Compound & Space group & Case & experiment & Theory & Result \\
\hline
Pd7Ga3 & C2/m & - & - & r2SCAN & D(E) averaged from about 0.2 eV below to about 0.2 eV above EF 0.273 states/eV per atom \\
Ti₈CN₃ & C222, No. 21 & - & - & PBEsol & mean atomic volume 13 A^3/atom \\
ZrSSe & P3m1, No. 156 & - & - & PBE+D3(BJ) & calculated Eg (direct) 1.205 eV \\
ordered Nb₀.₅Ta₀.₅C & R3̄m, No. 166 & - & - & LDA & D(E) averaged from about 0.2 eV below to about 0.2 eV above EF 0.346 states/eV per atom; average Fermi velocity 7.364 10⁵ m/s \\
LiLaMn₂O₆ & Pmc2₁, No. 26 & - & - & PBE+U & mean atomic volume 11 A^3/atom \\
OII-HfO₂ & - & P = 1.5 GPa & HfO2 (phase not stated) at ambient pressure: electronic permittivity = 4 (from refractive index squared), refractive index = 1.95 (infrared) & PBE & softest optical mode frequency at q = 0 (negative if unstable) 79.52 1/cm; direction-averaged optical dielectric constant 5.655; long-wavelength refractive index n∞ averaged over polarisation directions 2.378 \\
Ga₂AlN₃ & I4̄m2, No. 119 & - & - & PBEsol & static εr 10 \\
stishovite (SiO₂) & P4₂/mnm, No. 136 & - & volume = 7.75 Å³/atom (diffraction) & MACE-MPA-0 (machine-learned potential) & mean atomic volume 8 A^3/atom \\